DFT results

CrGe2S3 (Immm), +2.4% uniaxial strain along [001]; LDA; computed band gap Eg: 0.00 eV
NaCl-type tin selenide; GW (G₀W₀@PBEsol) (remark: doubtful: the step to a band edge, which was taken from another method's bands, may not hold here); computed band gap Eg: 0.19 eV [experiment: SnSe (phase not stated): band gap 0.9 eV (indirect, bulk)]
BaCaTiO4 (I4mm), biaxially strained by +1.6% in the (100) plane; r²SCAN; computed band gap Eg: 2.23 eV
InGa2AlO6 (R3), +1.5% axial strain along [0001] at fixed cross-section; GGA-PBE; computed band gap Eg: 2.57 eV
Ti2PdNiSi2 (P21/m); r²SCAN; computed band gap Eg: 0.00 eV
Sr2HfNbO6 (P4/mmm), 9 GPa; SCAN; computed band gap Eg: 0.00 eV
HfCoGe2Si2 (R3m), biaxially strained by -2% in the (11-20) plane; GGA-PBE; computed band gap Eg: 0.00 eV
NbRhCoAg (Pmmm); WC; computed band gap Eg: 0.00 eV
MgCd3Zn4O8 (P3m1), under biaxial strain of +2% in the (0001) plane, other dimensions fixed; revPBE+D3(BJ); computed band gap Eg: 0.60 eV
magnesium germanium nitride (R3m); r²SCAN; computed band gap Eg: 0.65 eV [experiment: MgGeN2 (Pna21): band gap 4.28 eV (film, optical transmittance)]
SnSb2Te4, sheet; HSE06@PBE (remark: doubtful: the step to a band edge, which was taken from another method's bands, may not hold here); computed band gap Eg: 0.83 eV
rock-salt InN (Fm-3m); MS2 (remark: doubtful: the gap is so narrow that the bands may be crossed or inverted); computed band gap Eg: 0.09 eV [experiment: InN (P63mc): band gap 0.7 eV (approximate)]
TiSi2O6 (C222); HSE; computed band gap Eg: 5.96 eV
m-hafnium oxide, biaxially strained by -1.2% in the (001) plane; HSE06@PBE; computed band gap Eg: 5.97 eV [experiment: unstrained HfO2 (monoclinic, P21/c): band gap 5.8 eV]
NbWSe4 (P-6m2), -1.5% uniaxial strain along [1-100]; rVV10; computed band gap Eg: 0.00 eV
arsenic triselenide (C2/m), +2% [001] uniaxial strain; LDA (remark: doubtful: the k-points may have missed a band edge, or a crossing of bands); computed band gap Eg: 0.46 eV [experiment: unstrained As2Se3 (amorphous): optical gap 1.76 eV (Tauc plot)]